[HSE] hexagonal lead monosulfide (P63/mmc): calculated band-gap energy = 0.26 eV [experiment: PbS (NaCl type, Fm-3m): band gap = 0.42 eV]
[HSE] monoclinic Ce2MnO2Te2 (C2/m): calculated band-gap energy = 2.00 eV
[HSE] hexagonal Cl2HU (P63/mmc): calculated band-gap energy = 2.56 eV
[r2SCAN+rVV10] monoclinic GeNTe (Cm): calculated band-gap energy = 1.26 eV
[r2SCAN+rVV10] TlCdSbCl6 (P312): calculated band-gap energy = 3.24 eV
[HSE] KMnInCl4 (P21/m): calculated band-gap energy = 4.39 eV
[HSE] monoclinic Li2SeO4·H2O (P21): calculated band-gap energy = 6.44 eV
[HSE] MnU2N3 (Immm): calculated band-gap energy = 0.00 eV
[HSE] NiN2S2 (C2/m): calculated band-gap energy = 1.10 eV
[r²SCAN] monoclinic CeNbO5Tl (C2/c): calculated band-gap energy = 2.16 eV
[r²SCAN] rhombohedral ordered Na0.25Li0.75NO3 (R32): calculated band-gap energy = 3.42 eV
[r²SCAN] tetragonal BaGa2Pd2 (I4/mmm): calculated band-gap energy = 0.00 eV
[r2SCAN+rVV10] orthorhombic PbS4Sr3 (Pmmm): calculated band-gap energy = 2.48 eV
[HSE] monoclinic Fr2Li2P2S6 (C2/m): calculated band-gap energy = 3.69 eV
[HSE] cubic Cs2KCmCl6 (Fm-3m): calculated band-gap energy = 6.11 eV
[r²SCAN] Sc5Co4Si10 (P4/mbm): calculated band-gap energy = 0.00 eV [experiment: band gap = 0 eV (tP38 (Co4Sc5Si10 type), a metal, no gap)]
[HSE] triclinic GaSe2 (P-1): calculated band-gap energy = 1.66 eV
[HSE] Sr2HCl2F (P-4m2): calculated band-gap energy = 5.58 eV
[HSE] AgMn2S4 (P2/m): calculated band-gap energy = 0.00 eV
[HSE] monoclinic Ca2Cu2S5Th (C2/m): calculated band-gap energy = 1.72 eV
[HSE] RbZnInAs2 (C2/m): calculated band-gap energy = 1.07 eV
[HSE] monoclinic Ca5SnTe6 (C2/m): calculated band-gap energy = 2.27 eV
[r²SCAN] orthorhombic silver potassium carbonate (Pcca): calculated band-gap energy = 2.67 eV
[HSE] C6H6 (Pbca): calculated band-gap energy = 5.37 eV [experiment: band gap = 7.6 eV (lower end of the quoted range of measured gaps)]
[HSE] orthorhombic Ag2CuO2 (Immm): calculated band-gap energy = 0.13 eV
[r²SCAN] Hf3Zr2Si4 (P21/c): calculated band-gap energy = 0.00 eV
[HSE] LaPmPdSe3 (P21/m) (remark: 4f levels left out): calculated band-gap energy = 0.37 eV
[r²SCAN] trigonal ordered Ba0.75Sr0.25Mg2 (P3m1): calculated band-gap energy = 0.00 eV
[HSE] LiVP2Se6 (C2): calculated band-gap energy = 1.50 eV
[r2SCAN+rVV10] Bi2SbTe3 (P-3m1): calculated band-gap energy = 0.00 eV
[HSE] orthorhombic Bi6Ca4O13 (Amm2): calculated band-gap energy = 2.90 eV [experiment: band gap = 2.82 eV (powder, diffuse reflectance)]
[HSE] orthorhombic Pd2Te3 (Cmcm): calculated band-gap energy = 0.51 eV